Simulation summary

| formula | symmetry | system | theory | remark | result | experimental value |
|---|---|---|---|---|---|---|
| rhombohedral GaAlAsSb | R3m | - | DFT (PBE) | - | formation energy -0.3 eV/atom | - |
| tetragonal IrRu2NiGe2 | P-4m2 | - | DFT (PBE) | - | density 11.62 g/cm³; mean distance to the nearest neighbour 2.450 Å; lattice constant a 3.702 Å; lattice constant c 6.237 Å; mean distance from the Ru site to its 13 nearest neighbours 2.881 Å | - |
| monoclinic YAl4N5 | C2/m | - | DFT (PBEsol) | - | volume 10 Å³/atom | - |
| orthorhombic TiSi2O6 | C222 | uniaxially strained by +2% along [100], zero transverse strain | DFT (PBEsol) | doubtful | energy relative to the unstrained cell 3.176 meV/atom | - |
| monoclinic Ga2GeSiO7 | Cm | - | DFT (PBEsol) | - | volume 11 Å³/atom | - |
| triclinic AgCu2NiF7 | P-1 | - | PBE+U | - | magnetic moment 0.1 μB/atom | - |
| rhombohedral LiMnO2 | R3m | - | DFT (PBE) | not the ground state | density of states within about 0.2 eV of the Fermi level 0.666 states/eV per atom; mean Fermi velocity 1.403 10⁵ m/s; spin polarisation near the Fermi level 89.19 %; largest spin moment on one atom 3.341 μB | LiMnO2 (Pmmn): ordered moment 3.69 μB (for Mn, at 11 K, by neutron diffraction, on a powder) |
| A15 Mo3Al | Pm-3n | - | PET-OMat-S (machine-learned potential) | without LO-TO splitting | highest zone-center phonon 341 cm-1 | - |
| tetragonal KNbO2S | P4mm | - | DFT (PBEsol) | doubtful: it includes the strain energy of another functional's geometry | formation energy -2.0 eV/atom | - |
| orthorhombic InGaAlAs3 | Imm2 | - | DFT-LDA | - | hole mass (harmonic mean over directions) 0.088 m_e | - |
| orthorhombic PbSnSSe | Pmm2 | (001) biaxial strain, ε = -0.75% | r2SCAN meta-GGA | - | volume 27 Å³/atom | - |
| monoclinic Zn4SSe3 | Cc | - | PBE+D3(BJ) | doubtful: it includes the strain energy of another functional's geometry | energy relative to the Cm order with 42% unlike pairs 0.023 meV/atom | - |